PBEsol gives CoHf₂ (I4/mcm) (lattice parameters set to Ta₂Co values) a second-order elastic constant C33 of 280.6 GPa, a second-order elastic constant C44 of 23.78 GPa, a Poisson's ratio (Voigt–Reuss–Hill average) of 0.439, a vL (polycrystal) of 4.172 km s⁻¹, a speed of sound (shear waves, polycrystal) of 1.373 km s⁻¹ and a Debye temperature from elastic constants of 188.4 K.

HSE06 gives RbBrCl₂ (R-3m) (under biaxial strain of -1% in the (0001) plane) a calculated minimum direct band gap of 4.066 eV, a reciprocal of the direction-averaged inverse hole effective mass of 2.238 m_e, a ΔE vs. the undeformed cell of 0.651 meV per atom and a mean in-plane stress (negative in compression) of -0.244 GPa.

r²SCAN-L predicts that Mg₂Zn₃S₄Se (I-4m2) (remark: doubtful: it includes the strain energy of another functional's geometry) has a formation energy per atom of -1.15 eV/atom.

vdW-DF predicts that Pb₄Si₇C (P3m1) (remark: doubtful: it includes the strain energy of another functional's geometry) has a formation energy per atom of 0.72 eV/atom.

HSE12 predicts that W18O49 (P2/m) (+0.75% biaxial strain in the (001) plane) has a V/N of 13.1 Å3/atom. As measured, unstrained W18O49 (P2/m) has a volume of 13.13 Å³/atom (diffraction).

HSE06 predicts that Be₄RbAs₃ (P4/mmm) has a V/N of 17.9 Å3/atom.

PET-OMat-S (machine-learned potential) predicts that AlTeS (P2₁/c) has a V/N of 23.9 Å3/atom.

PBEsol predicts that Cd₃Mg₂S₃Se₂ (Imm2) ([001] axis strained uniaxially by -0.5%) has an electron effective mass m* of 0.15 m_e.

BEEF-vdW predicts that Y₂LaO₄I (P4/mmm) has a GH of 17.35 GPa, a polycrystalline Young's modulus (Hill) of 47.31 GPa, a second-order elastic constant C11 of 159.4 GPa, a second-order elastic constant C12 of 55.14 GPa and a second-order elastic constant C13 of 18.84 GPa.

r²SCAN0 gives C₁₄H₈O₂ (P2₁/c) a calculated band-gap energy of 4.19 eV.

r2SCAN predicts that Y₂La₄Ge₃Se₃ (P-1) has a formation energy per atom of -1.65 eV/atom.

N12 gives Pd₂TiZrSi₂ (P-4m2) a Debye temperature from elastic constants of 389.7 K.